PBEsol gives Hf3Fe3Pb2Ge (space group P-6) a volume of 17.4 Å³ per atom.
When Cu (Fm-3m) is measured, the volume is 11.81 Å³/atom (diffraction). EAM (force field) predicts that face-centered cubic Cu has a volume of 11.8 Å³ per atom.
Experimentally, TaNO (P21/c) has a volume of 10.66 Å³/atom (diffraction). MACE-MPA-0+D3(BJ) (machine-learned potential) gives β-TaNO (space group P21/c) a volume of 10.7 Å³ per atom.
PET-OMAD-S (machine-learned potential) gives GaIn₂P₂As (space group Imm2) a volume of 24.5 Å³ per atom.
In the lab, Ge (Fd-3m) shows a volume of 22.64 Å³/atom (298 K, diffraction). PBEsol gives diamond-cubic Ge a volume of 22.8 Å³ per atom.
PBEsol gives AlZnScO₄ (space group R3m) a volume of 10.7 Å³ per atom.
LDA predicts that La₂RbCsSi₈ (space group C2) has a volume of 23.1 Å³ per atom.
PBE predicts that Rb₂SeBr₆ (space group I4/mmm) has a volume of 35.5 Å³ per atom.
PBE predicts that ordered HgSe₀.₄Te₀.₆ (space group Imm2) has a volume of 34.3 Å³ per atom.
r2SCAN+D3(BJ) gives Sn3S2Se4 (space group C2/m) a volume of 25.2 Å³ per atom.
vdW-DF gives In₂Li₂Rb₃CsCl₁₂ (space group R3m) a volume of 29.5 Å³ per atom.
LDA predicts that Hg₂Mg₃S₂Te₃ (space group Cm) has a volume of 28.3 Å³ per atom.